DFT results

formula; space group; theory; V/N [Å^3/atom]; lab value
germanium dioxide; Pna2₁; DFT (LDA); 15; GeO2 (P42/mnm): volume 9.21 Å³/atom (diffraction)
Al2 As1 B2 P3; P3m1; DFT (LDA); 16; -
PbAl4Sb4S; R3m; hybrid DFT (HSE06); 31; -
TaRhGe; F-43m; DFT (LDA); 17; -